crystal	space group	method	result	observed
AgReS4	I222	r²SCAN+rVV10	theoretical density 4.78 g/cm³; formation energy ΔEcp relative to the most competing phases 210 meV per atom; cohesive energy 4.08 eV atom⁻¹	-
tetragonal LiCu₂P₂	I4/mmm, tetragonal	r2SCAN meta-GGA	average volume per atom 14.1 Å³ per atom	volume 14.43 Å³/atom (diffraction)
tetragonal Sc₂Zr₂NbGa₃	I4/m, tetragonal	DFT (PBE)	net spin moment 0.00 μB/atom	-
K3AlO3	C2/m	HSE06 hybrid DFT	calculated electronic band gap 4.60 eV	-
hexagonal SrNi₅	P6/mmm, hexagonal	r2SCAN meta-GGA	largest atomic magnetic moment 0.63 μ_B; net magnetization 0.36 T; spin polarization ratio at the Fermi energy (absolute value) 71 %; energy advantage of parallel spin alignment over the best alternative arrangement 34 meV per magnetic atom	-
kalsilite (KAlSiO₄)	P6₃, hexagonal	DD-r²SCANH	calculated electronic band gap 8.91 eV	-
Li2BeF4	Fd-3m	HSE06 hybrid DFT	calculated Eg^dir 11.62 eV	-
rhombohedral NaF	R3m, rhombohedral	HSE06 hybrid DFT	calculated electronic band gap 8.15 eV	NaF (Fm-3m): band gap 11.0 eV
ScCl3	R-3	r²SCAN+rVV10	net spin moment 0.00 μB/atom	-
monoclinic Tl₂Pb₂S₃	C2/c, monoclinic	r²SCAN+rVV10	formation energy per atom -0.52 eV atom⁻¹	-
monoclinic C₅H₇S₂Cl	P2₁/m, monoclinic	r2SCAN meta-GGA	electronic dielectric constant 3.43	-
A-site-ordered BaLaMn₂O₆	-	r2SCAN meta-GGA	average volume per atom 11.8 Å³ per atom	-
tetragonal SrAgBi₂	I4/mmm, tetragonal	r²SCAN+rVV10	theoretical density 8.80 g/cm³; formation energy ΔEcp relative to the most competing phases 58 meV per atom; cohesive energy 3.04 eV atom⁻¹; total density of states (TDOS) at EF 0.56 per eV per atom	-
rhombohedral Ge₂TeSe	R3m, rhombohedral	DFT (PBE)	net spin moment 0.00 μB/atom	-
CsSrThF7	Imm2	HSE06 hybrid DFT	calculated Eg^dir 8.27 eV; theoretical density 4.86 g/cm³	-
cubic Li₃Sb	Fm3̄m, cubic	HSE06 hybrid DFT	calculated Eg^dir 3.13 eV; theoretical density 3.42 g/cm³; formation energy ΔEcp relative to the most competing phases -82 meV per atom	density 3.29 g/cm³ (β); Li3Sb (Fm-3m): smallest direct gap 3.1 eV (film, optical)